First-principles data

Q: What does r²SCAN give for Mg2Y3Sc (P4/mmm, #123) (+1.5% uniaxial deformation along [100])?
A: The atomic volume is 28 Å³ per atom.

Q: What does r²SCAN give for Sn3PO4F3 (R3, #146)?
A: The atomic volume is 17 Å³ per atom.
Experimentally, it has a volume of 17.34 Å³/atom (diffraction).